Calculated properties

At the PBE0@PBE level, WZ InP shows a calculated Eg^dir of 2.262 eV. Measurements on InP (P63mc) find a band gap of 1.42 eV (nanostructure, 300 K, photoluminescence).

According to SCAN, Ba₂RuTaO₆ (P4/mmm, no. 123) ((001)-plane biaxial strain: +2%) has a density of electronic states g(E) within roughly 0.2 eV on either side of the Fermi level of 0.476 states/eV per atom and a largest local spin magnetic moment μ_spin of 0.000 μ_B.

At the PBEsol level, bilayer iridate Sr₃Ir₂O₇ (Ccce, no. 68) (ε_[100] = +1%, uniaxial) shows a strain energy of 0.427 meV atom⁻¹ and a σ (uniaxial, tension positive) of 1.050 GPa.

According to MACE-MPA-0 (machine-learned potential), TaCuAl2 (I-4m2) has a frequency of the lowest Γ-point optical mode (negative values denote imaginary frequencies) of 110.0 cm-1.

According to PBEsol, SiGe (P3m1, no. 156) has a calculated Eg^dir of 0.624 eV.

At the LDA level, Sn2GePb (Pmm2) shows a density of electronic states g(E) within roughly 0.2 eV on either side of the Fermi level of 0.151 states/eV per atom and an average vF of 6.130 10⁵ m/s.

At the PBEsol level, TiW₃Al₂C₂ (P6̄m2, no. 187) shows a bulk modulus B0 of 206 GPa.

At the PBEsol level, InGaNAs (R3m) (+1.5% uniaxial strain along [11-20]) shows a density of electronic states g(E) within roughly 0.2 eV on either side of the Fermi level of 0.298 states/eV per atom, a strain energy of 0.771 meV atom⁻¹ and a σ (uniaxial, tension positive) of 0.724 GPa.

At the LDA level, Cr₃Co₃Ir₂ (P6̄m2, no. 187) shows a density of electronic states g(E) within roughly 0.2 eV on either side of the Fermi level of 1.030 states/eV per atom.

According to Stillinger-Weber (force field), Zn₆S₅Se (P4̄m2, no. 115) has a Hill shear modulus of 25.17 GPa, a VRH-averaged elastic modulus E of 68.37 GPa, a single-crystal elastic constant C11 of 114.5 GPa, a single-crystal elastic constant C12 of 58.48 GPa, a single-crystal elastic constant C13 of 66.38 GPa and a single-crystal elastic constant C33 of 110.8 GPa.

According to RPBE, CuAu-ordered GaAlN₂ ((001)-plane biaxial strain: +2%) has a strain energy of 6.941 meV atom⁻¹ and a half-trace of the in-plane stress tensor (compression negative) of 4.702 GPa.

According to PBEsol, TiPtSi₂ (Pmmm, no. 47) has a bulk modulus B0 of 177 GPa.

According to r2SCAN+rVV10, a 2D slab of NbZrS₂Te₂ (-1.2% in-plane biaxial strain) has a density of electronic states g(E) within roughly 0.2 eV on either side of the Fermi level of 0.563 states/eV per atom.

At the rVV10 level, NiO₈ICl (R3, no. 146) shows a Hill shear modulus of 17.47 GPa, a VRH-averaged elastic modulus E of 42.47 GPa, a single-crystal elastic constant C11 of 57.26 GPa, a single-crystal elastic constant C12 of 18.90 GPa, a single-crystal elastic constant C13 of 12.32 GPa and a single-crystal elastic constant C33 of 32.72 GPa.

According to PBEsol, SnCSi₂O₈ (Pm, no. 6) has an average volume per atom of 10.7 Å³ per atom.

At the MACE-MPA-0 (machine-learned potential) level, SnSi₄C₅ (I4̄m2, no. 119) ((001)-plane biaxial strain: -1.5%) shows a strain energy of 4.903 meV atom⁻¹ and a half-trace of the in-plane stress tensor (compression negative) of -4.614 GPa.